First-principles data

crystal	space group	system	observed	theory	result
orthorhombic Zr(SeO$_4$)$_2$	Pnma	-	-	DFT-r2SCAN	total magnetic moment per atom 0.00 Bohr magnetons per atom
orthorhombic PrLuSe$_3$	Cmcm	-	-	Boltzmann equation in r2SCAN	relative coherence contribution to the lattice thermal conductivity at 300 K (BTE, r2SCAN) 6.00 %; ratio of maximum to minimum directional lattice thermal conductivity at 300 K from the Boltzmann transport equation with the r2SCAN functional 1.81; minimum over directions of the r2SCAN lattice thermal conductivity (LTC) at 300 K 1.63 W/(m·K); average phonon linewidth-to-frequency ratio at 300 K from the Boltzmann transport equation with r2SCAN 1.73 %; Tr(κ$_L$)/3 at 300 K from DFT (r2SCAN) and the Boltzmann transport equation 2.08 W/(m·K)
L10 FeNi(001) surface	P4/mmm	-	-	DFT-r2SCAN	surface energy per unit area 2.64 J m⁻²
monoclinic Sc$_5$ZrN$_4$(11-2) surface	C2/m	-	-	DFT-r2SCAN	surface energy per unit area 1.35 J m⁻²
tetragonal Cd$_2$SnGeP$_4$	I-4	-	-	Boltzmann equation in r2SCAN+rVV10	relative coherence contribution to the lattice thermal conductivity at 300 K (BTE, r2SCAN) 0.41 %; ratio of maximum to minimum directional lattice thermal conductivity at 300 K from the Boltzmann transport equation with the r2SCAN functional 1.11; smallest principal value of the lattice thermal conductivity tensor at 300 K from the Boltzmann transport equation with r²SCAN 12.38 W/(m·K); average phonon linewidth-to-frequency ratio at 300 K from the Boltzmann transport equation with r2SCAN 0.57 %; Tr(κ$_L$)/3 at 300 K from DFT (r2SCAN) and the Boltzmann transport equation 13.29 W/(m·K)
rhombohedral MnNi$_4$Al$_3$	R-3m	-	-	DFT-r2SCAN	degree of cancellation of the positive thermal expansivity contribution by negative-γ phonon modes at T = 300 K (r2SCAN meta-GGA) 0.00 %; r2SCAN full-QHA average linear CTE at 300 K 11.7 ppm/°C; absolute difference between the r2SCAN mean linear thermal expansion coefficient at 300 K and 21 × 10⁻⁶/K 9.9 ppm/°C
Ba6SnO2	C2/m	(111) surface	-	r2SCAN+rVV10	surface energy per unit area 0.33 J m⁻²
orthorhombic potassium plumbate (K$_2$PbO$_3$)	Cmc2$_1$	(311) facet	-	DFT-r2SCAN	surface energy per unit area 0.53 J m⁻²
tetragonal NaCuO	I4/mmm	temperature: 300, carriers: holes, doping: 19	-	DFT-r2SCAN	AMSET hole mobility along the second-best axis at 300 K 2 cm²/Vs; polar optical phonon (POP) fraction of intrinsic hole scattering at 300 K 96 %; polar optical phonon scattering rate of holes in the pure crystal at 300 K 164.2 per ps; μ$_p$ from AMSET at 300 K and 10¹⁹ holes/cm³ 1 cm²/Vs; AMSET electrical conductivity at 300 K for a hole concentration of 10¹⁹ cm⁻³ 2 S/cm; maximum p-type power factor along the best axis at 300 K from AMSET 5.1 μW/(cm K²)
monoclinic HfV$_2$O$_6$	C2/m	-	-	r2SCAN+U	phonon mean free path at 50% cumulative lattice thermal conductivity at 300 K (BTE, r2SCAN+U) 36.7 nm; Γ$_{4ph}$/Γ$_{total}$ of heat-carrying phonons at 300 K (r2SCAN+U, BTE) 8.9 %
hexagonal Sr$_3$GaN$_3$	P6$_3$/m	-	volume = 19.25 Å³/atom (235 K, diffraction)	r2SCAN+rVV10	mean atomic volume 18.9 Å³/atom
hexagonal Pt$_2$Si$_3$(20-21) surface	P6$_3$/mmc	-	-	DFT-r2SCAN	surface energy per unit area 1.22 J m⁻²
rhombohedral NaLu$_2$F$_7$(10-11) surface	R-3m	-	-	DFT-r2SCAN	surface energy per unit area 0.53 J m⁻²
orthorhombic VCrC(111) surface	P2$_1$2$_1$2	-	-	DFT-r2SCAN	surface energy per unit area 2.64 J m⁻²
Ba2YInSe5	Cmc21	-	-	DFT-HSE06	HSE06 Fermi surface complexity factor for electrons 1; smallest principal electron effective mass (HSE06) 0.17 m_e; HSE06 conduction-band effective mass in the heavy-mass direction 0.50 m_e; min[E$_{CB2}$(k) − E$_{CB1}$(k)] for k near the CBM (HSE06) 0.54 eV; assured electron Fermi-surface complexity factor N$_v$*K* at the HSE06 level 1; assured electron density-of-states effective mass (HSE06) 0.27 m_e
tetragonal NdZnGa$_3$	I4mm	-	-	r2SCAN with the coupling to phonons	Sommerfeld coefficient γ (r2SCAN, SOC-corrected where applicable) 2.68 mJ/(mol K²)
hexagonal AuSi	P6$_3$/mmc	-	-	DFT-r2SCAN	net transport spin polarization along the majority-spin direction 0.00 %; min. plasma freq. over all directions 7.38 eV; max. eigenvalue of the ω$_p$ tensor 7.52 eV; resistivity–mean free path product 9.7 10⁻¹⁶ Ω m²; ρλ along the best axis 9.5 10⁻¹⁶ Ω m²; resistivity–mean free path product along the least favorable axis 9.9 10⁻¹⁶ Ω m²
B2 FeCo	Pm-3m	-	-	Meep, on r2SCAN	extinction ratio of the wire-grid polariser at a wavelength of 193 nm 9.2 dB; wire-grid transmittance T at λ = 193 nm 22 %
monoclinic ZnCrF$_5$	C2/c	-	-	r2SCAN+U	formation energy from the elements -2.81 eV per atom
tetragonal Tb$_2$Fe$_3$Si$_5$	P4/mnc	-	-	DFT-r2SCAN	B$_0$ 140 GPa
orthorhombic Cd$_4$Te$_3$Se	Pmm2	-	-	r2SCAN+rVV10	κ$_L$ along the highest-κ direction at 300 K (r2SCAN, BTE) 3.88 W/(m·K)
Hf3O	R-3c	(11-20) surface	-	DFT-PBEsol	surface energy per unit area 2.12 J m⁻²
trigonal yttrium oxysulfide	-	-	-	AMSET without the carriers' screening of phonons (r2SCAN's bands fitted to HSE06's, with spin-orbit coupling)	hole mobility at 600 K (AMSET) 4 cm²/Vs; (S²σ)_max for hole doping (AMSET, T = 600 K) 5.4 μW/(cm K²); AMSET-predicted Seebeck coefficient α at n$_h$ = 10¹⁹ cm⁻³ and T = 600 K 449 μV K⁻¹; ZT_max (p-type, T = 600 K, κ$_{ph}$ assumed) 0.25; AMSET hole mobility along the second-best axis at 600 K 6 cm²/Vs; polar optical phonon scattering rate of holes in the pure crystal at 600 K 326.7 per ps
tetragonal Rb$_2$NiO$_2$	I4/mmm	-	-	r2SCAN+U	density 3.85 g cm⁻³; decomposition energy ΔE$_d$ (compound minus competing phases) -57 meV/atom